Simulation summary

With DFT (r2SCAN), we obtain for rock-salt CdO a pressure coefficient of the highest-frequency mode of 5.6 cm-1/GPa, a Grüneisen parameter γ_i of the highest-wavenumber mode of 3.17, a lowest mode Grüneisen constant from 50 cm-1 upwards of 3.17 and a K of 149 GPa. In the lab, CdO (Fm-3m) shows a bulk modulus of 147 GPa (powder, high-pressure X-ray diffraction).

With DFT (r2SCAN), we obtain for SrLa2HfO6 in R3 a c_V(298 K) of 0.327 J/(g K).

Calculations on Ga4SbAs3 in P-43m with r²SCAN+rVV10 yield a pressure coefficient of the highest-frequency mode of 4.5 cm-1/GPa, a Grüneisen parameter γ_i of the highest-wavenumber mode of 1.22, a lowest mode Grüneisen constant from 50 cm-1 upwards of -1.3 and a K of 69 GPa.

Calculations on the W 4f7/2 level in monoclinic AlWO4 in #12 with hybrid DFT (HSE06) yield a binding energy E_B (E_VBM = 0) of 32.97 eV.